Simulation summary

MACE-MPA-0 (machine-learned potential) gives orthorhombic Al4AsBi3 (#25) a bulk modulus B of 49 GPa. GGA-PBEsol gives monoclinic MgV2O6 (#12) (-0.8% biaxial strain in the (010) plane) a frequency of the lowest Γ-point optical mode (negative values denote imaginary frequencies) of 96.99 cm^-1. RPA@r²SCAN predicts that cubic TiIrAgGa (#216) has a formation energy of -0.37 eV/atom. r²SCAN predicts that orthorhombic NbAu5 (#65) (-1.6% uniaxial strain along [001]) has an atomic volume of 17.6 A^3/atom. r²SCAN gives monoclinic CdTi2C (#8) an atomic volume of 15.0 A^3/atom. HISS gives K4Na2PSb (P-6m2) (remark: without LO-TO splitting) a maximum zone-center phonon frequency (no LO-TO splitting) of 178 cm^-1. SCAN predicts that cubic MgScCuZn (#216) has an atomic volume of 16.5 A^3/atom. PET-OMat-S (machine-learned potential) gives NiAs-type BaO (-2.4% uniaxial strain along [1-100]) (remark: without LO-TO splitting) a maximum zone-center phonon frequency (no LO-TO splitting) of 414 cm^-1. When unstrained BaO (Fm-3m) is measured, the highest zone-centre phonon is 146 cm⁻¹ (infrared TO mode). WC predicts that tetragonal BaScSb (#129) has an atomic volume of 32.3 A^3/atom. r²SCAN predicts that orthorhombic Li2MgBr3Cl (#38) has an atomic volume of 22.8 A^3/atom. optB88-vdW predicts that Zr2Zn2Ag2InAl (P-4m2) has a density of states within about 0.2 eV of the Fermi energy of 0.387 states/eV per atom. LDA gives Pd6AgAu3Sn2 (Cm) a density of states within about 0.4 eV of the Fermi energy of 0.310 states/eV per atom. HSEsol gives orthorhombic Rb2Cu2HfS4 (#21) (-1.5% uniaxial strain along [001]) a calculated direct band gap of 3.424 eV, an E_strain of 1.229 meV per atom and a uniaxial normal stress (compression negative) of -1.110 GPa. GGA-PBEsol predicts that tetragonal Mg2NiAg (#123) has a frequency of the lowest Γ-point optical mode (negative values denote imaginary frequencies) of 111.8 cm^-1. PET-OMAD-S (machine-learned potential) predicts that tetragonal BaAu2Sn2 (#139) has a frequency of the lowest Γ-point optical mode (negative values denote imaginary frequencies) of 52.08 cm^-1. HSE gives trigonal ZnS (#156) (+1% biaxial strain in the (10-10) plane) a frequency of the lowest Γ-point optical mode (negative values denote imaginary frequencies) of 27.54 cm^-1. PET-OMAD-S (machine-learned potential) gives tetragonal SnGeSi4 (#119) an atomic volume of 22.5 A^3/atom. rVV10 gives trigonal WVS3Se (#156) (+1.5% biaxial strain in the (0001) plane, other dimensions held) a frequency of the lowest Γ-point optical mode (negative values denote imaginary frequencies) of 25.89 cm^-1. PET-OMat-S (machine-learned potential) gives rhombohedral ordered GaP0.6Sb0.4 (#160) (+2% biaxial strain in the (11-20) plane) (remark: without LO-TO splitting) a maximum zone-center phonon frequency (no LO-TO splitting) of 333 cm^-1. TPSS gives orthorhombic PbO (#44) (+1.6% biaxial strain in the (001) plane) an atomic volume of 19.5 A^3/atom. In experiments on unstrained PbO (P4/nmm), the volume is 19.65 Å³/atom (30 K, diffraction). evGW0@PBEsol gives tetragonal GeO2 (#87) a calculated bandgap of 5.59 eV. Experiment gives GeO2 (rutile, P42/mnm) a band gap of 4.68 eV (10 K, optical absorption). GGA-PBEsol gives hexagonal Hf4O2AsTe (#187) a frequency of the lowest Γ-point optical mode (negative values denote imaginary frequencies) of 59.04 cm^-1. BEEF-vdW predicts that inverse Heusler Mn2RuSn (F-43m) (-1.5% biaxial strain in the (111) plane, other dimensions held) has a net magnetic moment μ of 1.80 μB per atom. HISS predicts that hexagonal VSi2 (#180) (on the lattice of HfSi2) has a frequency of the lowest Γ-point optical mode (negative values denote imaginary frequencies) of -522.5 cm^-1.